- RbCsSiBrI5 (Imm2), +0.8% biaxial strain in the (001) plane: DFT (PBE) m_e* 0.38 m0
- intermetallic TaCo2 (Fd-3m): DFT (PBEsol) cell volume per atom 12.2 Å³ per atom [lab value: volume 12.59 Å³/atom (diffraction)]
- bcc Sn: DFT-LDA cell volume per atom 25.3 Å³ per atom [lab value: Sn (I41/amd): volume 27.06 Å³/atom (298 K, diffraction)]
- intermetallic Mo6PbSn (Pm-3): SCAN calculated bandgap 0.00 eV
- erniggliite (Tl2As2SnS6): DFT (PBE) calculated bandgap 0.98 eV [lab value: optical gap 1.68 eV (at an unstated temperature, by diffuse reflectance)]
- ordered Zr0.5Ti0.5O2 (Cm), -1.2% biaxial strain in the (010) plane: DFT (PBEsol) largest Ti–ligand distance in the first coordination shell 2.135 angstrom, (010) out-of-plane strain 0.947 %
- TaLi2AsO6 (R-3): DFT (PBE) (remark: doubtful: it includes the strain energy of another functional's geometry) formation energy from the elements -2.04 eV per atom
- LuAgPF (R3m): MS2 (remark: doubtful) hole conductivity effective mass (directional harmonic mean) 0.285 m0
- ordered Ge0.375Si0.625 (P3m1), +3.6% shear strain between [1-100] and [11-20]: DFT-LDA calculated bandgap 0.00 eV
- CuMgGe2O4 (Pm): DFT (PBE) cell volume per atom 16.7 Å³ per atom
- palladium nickel silicide PdNiSi2 (P2_1/m): r²SCAN+rVV10 calculated bandgap 0.00 eV
- cadmium mercury zinc telluride CdHg2ZnTe4 (Pmm2): r2SCAN meta-GGA lattice parameter along the a axis 4.558 angstrom, lattice parameter b 9.142 angstrom, lattice parameter c 6.446 angstrom, theoretical density 6.734 g/cm^3, average nearest-neighbor distance ⟨d_NN⟩ 2.746 angstrom, shortest Hg nearest-neighbour distance 2.835 angstrom